First-principles data

We ran GGA-PBE on C5 Cu3 Ni6 Pt3 in P6̄2m, No. 189 and found that its lattice parameter a is 8.398 angstrom and its length of lattice vector c is 2.872 angstrom.
When Ba2 O6 Ta1 Zr1 in P4/mmm, No. 123 (at 2.5 gigapascals) is calculated with GGA-PBEsol, the lattice parameter a is 4.106 angstrom, the length of lattice vector c is 8.241 angstrom, the density is 7.682 g/cm3, the average nearest-neighbor distance ⟨dNN⟩ is 2.210 angstrom, the minimum first-shell distance around O is 2.009 angstrom and the longest O bond length in the first coordination shell is 2.111 angstrom.
When PdAu in R-3m (-0.5% biaxial strain in the (0001) plane) is calculated with GGA-PBEsol, the lattice parameter a is 2.818 angstrom, the length of lattice vector c is 13.83 angstrom, the density is 15.88 g/cm3, the average nearest-neighbor distance ⟨dNN⟩ is 2.818 angstrom, the minimum first-shell distance around Au is 2.818 angstrom and the longest Au bond length in the first coordination shell is 2.822 angstrom.
When Au2 Cu1 Ge3 in P3̄m1, No. 164 (+0.75% isotropic strain within the (0001) plane) is calculated with GGA-PBE, the lattice parameter a is 4.033 angstrom, the length of lattice vector c is 16.10 angstrom, the density is 9.886 g/cm3, the average nearest-neighbor distance ⟨dNN⟩ is 2.627 angstrom, the minimum first-shell distance around Ge is 2.590 angstrom and the longest Ge bond length in the first coordination shell is 2.749 angstrom.
We ran GGA-PBE on Al4 Cu3 Ti7 in P4mm, No. 99 and found that its lattice parameter a is 2.816 angstrom, its length of lattice vector c is 27.23 angstrom, its density is 4.872 g/cm3, its average nearest-neighbor distance ⟨dNN⟩ is 2.756 angstrom, its minimum first-shell distance around Al is 2.816 angstrom and its longest Al bond length in the first coordination shell is 2.875 angstrom.
When Mo2 Se7 Te1 W2 in Cm, No. 8 (-0.75% isotropic strain within the (100) plane) is calculated with r²SCAN+rVV10, the lattice parameter a is 27.32 angstrom, the unit-cell edge length b is 3.308 angstrom, the length of lattice vector c is 5.723 angstrom, the density is 8.140 g/cm3, the average nearest-neighbor distance ⟨dNN⟩ is 2.538 angstrom and the minimum first-shell distance around Se is 2.516 angstrom.
We ran r²SCAN on Ga1 In1 Sb2 in P4/mmm, No. 123 and found that its lattice parameter a is 3.824 angstrom, its length of lattice vector c is 7.023 angstrom, its density is 6.921 g/cm3 and its average nearest-neighbor distance ⟨dNN⟩ is 3.102 angstrom.
We ran r²SCAN on Ge2 Si2 Ti3 V1 in Pmmm, No. 47 (+0.8% isotropic strain within the (001) plane) and found that its lattice parameter a is 3.608 angstrom, its unit-cell edge length b is 4.473 angstrom, its length of lattice vector c is 7.404 angstrom, its density is 5.503 g/cm3, its average nearest-neighbor distance ⟨dNN⟩ is 2.573 angstrom and its minimum first-shell distance around V is 2.552 angstrom.
When Au in Im-3m is calculated with GGA-PBE, the lattice parameter a is 3.320 angstrom and the average Au-site bond length (8 nearest neighbors) is 2.875 angstrom.
When As1 B4 N3 in Pmm2, No. 25 is calculated with GGA-PBEsol, the lattice parameter a is 2.746 angstrom, the unit-cell edge length b is 5.633 angstrom, the length of lattice vector c is 3.894 angstrom, the density is 4.416 g/cm3, the average nearest-neighbor distance ⟨dNN⟩ is 1.646 angstrom and the minimum first-shell distance around B is 1.564 angstrom.
When Cr1 Cu1 Hf1 Se4 in P2/m, No. 10 is calculated with GGA-PBEsol, the lattice parameter a is 6.230 angstrom, the unit-cell edge length b is 3.674 angstrom, the length of lattice vector c is 11.91 angstrom, the density is 7.428 g/cm3, the average nearest-neighbor distance ⟨dNN⟩ is 2.533 angstrom and the ∠(a, c) of the conventional cell is 90.24 deg.
We ran GGA-PBE on rhombohedral BaTiO3 in R3m (-1.5% biaxial strain in the (0001) plane) and found that its lattice parameter a is 5.662 angstrom, its length of lattice vector c is 7.126 angstrom, its density is 5.871 g/cm3, its average nearest-neighbor distance ⟨dNN⟩ is 2.060 angstrom, its minimum first-shell distance around O is 1.876 angstrom and its longest O bond length in the first coordination shell is 1.876 angstrom. Measurements on unstrained BaTiO3 (P4mm) find a density of 6.017 g/cm³ (theoretical (fully dense) density). Measurements on unstrained BaTiO3 (R3m) find a = 5.654, c = 6.953 Å (diffraction).
When Ni2 Pd1 in C2/c, No. 15 is calculated with GGA-PBEsol, the lattice parameter a is 4.448 angstrom, the unit-cell edge length b is 7.667 angstrom, the length of lattice vector c is 4.454 angstrom, the density is 10.41 g/cm3, the average nearest-neighbor distance ⟨dNN⟩ is 2.510 angstrom and the ∠(a, c) of the conventional cell is 109.9 deg.
When Hf1 N3 Nb1 W1 in Imm2, No. 44 (at 16 gigapascals) is calculated with GGA-PBEsol, the lattice parameter a is 3.019 angstrom, the unit-cell edge length b is 4.322 angstrom, the length of lattice vector c is 9.362 angstrom, the density is 13.52 g/cm3, the average nearest-neighbor distance ⟨dNN⟩ is 2.131 angstrom and the average W-site bond length (6 nearest neighbors) is 2.172 angstrom.
When PdZnAl6 in Pmmm (-1% uniaxial strain along [100]) is calculated with GGA-PBEsol, the lattice parameter a is 2.832 angstrom, the unit-cell edge length b is 5.617 angstrom, the length of lattice vector c is 7.736 angstrom, the density is 4.504 g/cm3, the average nearest-neighbor distance ⟨dNN⟩ is 2.714 angstrom and the minimum first-shell distance around Pd is 2.679 angstrom.
We ran GGA-PBE on C4 La2 Mn5 in Fmmm, No. 69 and found that its lattice parameter a is 4.981 angstrom, its unit-cell edge length b is 10.10 angstrom and its length of lattice vector c is 10.42 angstrom.
When P4 S5 Se1 in Cm, No. 8 (at 0.5 gigapascals) is calculated with PBE+D3(BJ), the lattice parameter a is 12.56 angstrom, the unit-cell edge length b is 3.413 angstrom, the length of lattice vector c is 8.734 angstrom, the density is 3.225 g/cm3, the average nearest-neighbor distance ⟨dNN⟩ is 2.237 angstrom and the minimum first-shell distance around Se is 2.425 angstrom.
We ran GGA-PBEsol on Co2 Fe4 Ni1 Pt1 in Amm2, No. 38 (-3.6% uniaxial deformation along [100]) and found that its lattice parameter a is 2.609 angstrom, its unit-cell edge length b is 5.686 angstrom, its length of lattice vector c is 12.31 angstrom, its density is 10.82 g/cm3, its average nearest-neighbor distance ⟨dNN⟩ is 2.416 angstrom and its minimum first-shell distance around Co is 2.380 angstrom.
We ran GGA-PBE on C2 Hf1 N3 Zr4 in R3̄m, No. 166 (+3.6% uniaxial deformation along [0001]) and found that its lattice parameter a is 3.252 angstrom, its length of lattice vector c is 41.57 angstrom, its density is 7.974 g/cm3, its average nearest-neighbor distance ⟨dNN⟩ is 2.307 angstrom, its minimum first-shell distance around C is 2.316 angstrom and its longest C bond length in the first coordination shell is 2.317 angstrom.
We ran GGA-PBE on Ge3 Si3 Sn4 in Imm2, No. 44 (-1.5% uniaxial deformation along [001]) and found that its lattice parameter a is 4.264 angstrom, its unit-cell edge length b is 4.286 angstrom, its length of lattice vector c is 29.87 angstrom, its density is 4.727 g/cm3, its average nearest-neighbor distance ⟨dNN⟩ is 2.563 angstrom and its minimum first-shell distance around Si is 2.495 angstrom.
When C1 Hf5 N4 in R3̄m, No. 166 (-2% uniaxial deformation along [0001]) is calculated with GGA-PBEsol, the lattice parameter a is 3.215 angstrom, the length of lattice vector c is 38.23 angstrom, the density is 13.99 g/cm3, the average nearest-neighbor distance ⟨dNN⟩ is 2.243 angstrom, the minimum first-shell distance around C is 2.251 angstrom and the longest C bond length in the first coordination shell is 2.251 angstrom.
We ran PBE+D3(BJ) on Mo1 Re1 S3 Se1 in P3m1, No. 156 (+3% isotropic strain within the (0001) plane) and found that its lattice parameter a is 3.229 angstrom, its length of lattice vector c is 12.06 angstrom, its density is 6.976 g/cm3, its average nearest-neighbor distance ⟨dNN⟩ is 2.427 angstrom, its minimum first-shell distance around Re is 2.371 angstrom and its longest Re bond length in the first coordination shell is 2.563 angstrom.
When Ca1 O2 Zn1 in R3̄m, No. 166 (ordered R3m structure with 50% unlike-atom pairs) is calculated with r²SCAN, the lattice parameter a is 3.228 angstrom, the length of lattice vector c is 30.70 angstrom, the density is 4.944 g/cm3 and the average nearest-neighbor distance ⟨dNN⟩ is 2.231 angstrom.
We ran GGA-PBEsol on Al2 P1 Sb1 in R3m, No. 160 (+2% isotropic strain within the (0001) plane) and found that its lattice parameter a is 4.188 angstrom, its length of lattice vector c is 20.03 angstrom, its density is 3.384 g/cm3, its average nearest-neighbor distance ⟨dNN⟩ is 2.466 angstrom, its minimum first-shell distance around P is 2.373 angstrom and its longest P bond length in the first coordination shell is 2.503 angstrom.
We ran GGA-PBEsol on O4 Ti1 W1 in P4̄2₁m, No. 113 (+4.5% isotropic strain within the (001) plane) and found that its lattice parameter a is 4.977 angstrom, its length of lattice vector c is 5.515 angstrom, its density is 7.190 g/cm3, its average nearest-neighbor distance ⟨dNN⟩ is 1.987 angstrom, its minimum first-shell distance around O is 1.978 angstrom and its longest O bond length in the first coordination shell is 2.112 angstrom.
When CoPtNi2Si4 in Pm (+1% biaxial strain in the (001) plane) is calculated with r²SCAN, the lattice parameter a is 5.238 angstrom, the unit-cell edge length b is 3.417 angstrom, the length of lattice vector c is 5.686 angstrom, the density is 7.891 g/cm3, the average nearest-neighbor distance ⟨dNN⟩ is 2.289 angstrom and the minimum first-shell distance around Si is 2.225 angstrom.
When Mo2RhNiAl4 in R-3m (at 8 GPa) is calculated with GGA-PBE, the lattice parameter a is 4.260 angstrom, the length of lattice vector c is 20.63 angstrom, the density is 7.088 g/cm3, the average nearest-neighbor distance ⟨dNN⟩ is 2.555 angstrom, the minimum first-shell distance around Rh is 2.526 angstrom and the longest Rh bond length in the first coordination shell is 2.597 angstrom.
We ran PBE+D3(BJ) on Ga1 In1 Se1 Te1 in R3m, No. 160 (+0.5% isotropic strain within the (0001) plane) and found that its lattice parameter a is 4.069 angstrom, its length of lattice vector c is 24.73 angstrom, its density is 5.495 g/cm3, its average nearest-neighbor distance ⟨dNN⟩ is 2.644 angstrom, its minimum first-shell distance around Te is 2.804 angstrom and its longest Te bond length in the first coordination shell is 2.804 angstrom.
We ran GGA-PBEsol on pyrochlore lanthanum stannate and found that its lattice parameter a is 10.70 angstrom, its density is 6.803 g/cm3, its average nearest-neighbor distance ⟨dNN⟩ is 2.149 angstrom, its minimum first-shell distance around La is 2.316 angstrom and its longest La bond length in the first coordination shell is 2.608 angstrom. As measured, it has a = 10.711 Å (single crystal, single-crystal X-ray diffraction).
We ran GGA-PBEsol on SiO₂ (silicon dioxide) in Ima2, No. 46 (-2.4% isotropic strain within the (001) plane) and found that its lattice parameter a is 9.592 angstrom, its unit-cell edge length b is 8.431 angstrom, its length of lattice vector c is 5.135 angstrom, its density is 1.922 g/cm3, its average nearest-neighbor distance ⟨dNN⟩ is 1.612 angstrom and its minimum first-shell distance around O is 1.604 angstrom. Experiment gives unstrained SiO2 (amorphous, fused quartz glass) a density of 2.2 g/cm³ (293 K).
When a 2D form of Hf1 Se4 Zr1 (+1.5% uniaxial strain along the shortest lattice vector) is calculated with GGA-PBEsol, the lattice parameter a is 3.789 angstrom, the unit-cell edge length b is 6.422 angstrom, the average nearest-neighbor distance ⟨dNN⟩ is 2.661 angstrom, the height difference Δz between the highest and lowest atoms is 3.133 angstrom, the minimum first-shell distance around Hf is 2.652 angstrom and the longest Hf bond length in the first coordination shell is 2.670 angstrom.
We ran LDA on C2 Nb1 Ta1 in R3̄m, No. 166 and found that its lattice parameter a is 3.119 angstrom, its length of lattice vector c is 15.30 angstrom, its density is 11.52 g/cm3, its average nearest-neighbor distance ⟨dNN⟩ is 2.202 angstrom, its minimum first-shell distance around C is 2.197 angstrom and its longest C bond length in the first coordination shell is 2.215 angstrom.